Calculated properties

compound & space group & functional & remark & E$_{form}$ [eV/atom] & experiment \\
\hline
InCoCu$_2$Sn$_8$ & I4/mmm & r2SCAN+rVV10 & - & 0.12 & - \\
Ba4MgCd & P4/mmm & HSE06 & - & -0.14 & - \\
Cu2ZnSiS2Se2 & Fmm2 & OFR2 & doubtful: it includes the strain energy of another functional's geometry & -0.52 & - \\
CdHg$_5$Se$_2$Te$_4$ & C2 & PET-MAD-S 1.6+D3(BJ) (machine-learned potential) & - & -0.27 & - \\
Sr3ZnN2O & P4/mmm & WC & - & -1.25 & - \\
Zn$_5$Se$_4$Te & Imm2 & LDA & doubtful: it includes the strain energy of another functional's geometry & -0.59 & - \\
Ti$_4$AlSiC$_2$ & P$\bar{6}$m2 & HSE06 & doubtful: it includes the strain energy of another functional's geometry & -0.88 & - \\
geikielite (MgTiO$_3$) & - & r2SCAN & - & -3.29 & formation enthalpy = -1570 kJ/mol (298 K, Kubaschewski's thermochemical tables) \\
LaRuZn & P$\bar{6}$m2 & PET-OMAD-S (machine-learned potential) & - & -0.13 & - \\
HfTi$_3$S$_3$Se$_5$ & P3m1 & HSE06+D3(BJ) & - & -1.45 & - \\
CaLaRh$_2$ & Fm$\bar{3}$m & r2SCAN+rVV10 & - & -0.51 & - \\
Mg$_2$Cd$_3$HgSe$_6$ & P3m1 & mBEEF & doubtful: it includes the strain energy of another functional's geometry & -0.84 & - \\
SrCaCdAsP & Cmc21 & PBEsol & - & -0.98 & - \\
Pb2CdS2Se & P3m1 & rev-vdW-DF2 & - & -0.63 & - \\
CsNaPdO$_2$ & C2/m & HSE06 & - & -1.01 & - \\
B3 BeS & - & r2SCAN+rVV10 & - & -1.28 & formation enthalpy = -56.1 kcal/mol (298 K) \\
KTlH$_2$Cl$_4$ & I422 & r2SCAN+SOC & - & -1.14 & - \\
BaMnZnF$_6$ & P312 & rMS-RPBEl & - & -2.76 & - \\
NbTiZnIn & P4mm & PBEsol & - & -0.14 & - \\
Zn$_5$Se$_2$Te$_3$ & I$\bar{4}$m2 & PET-OMAD-S (machine-learned potential) & - & -0.49 & - \\
Zr2ZnGa & P4/mmm & r2SCAN & - & -0.43 & - \\
Mg$_3$ZnSe$_3$Te & Pm & HSE06 & - & -1.19 & - \\
Zr2CSi & Pmn21 & MS1 & - & -0.47 & - \\
W2SnP & P4mm & PBEsol & - & -0.02 & - \\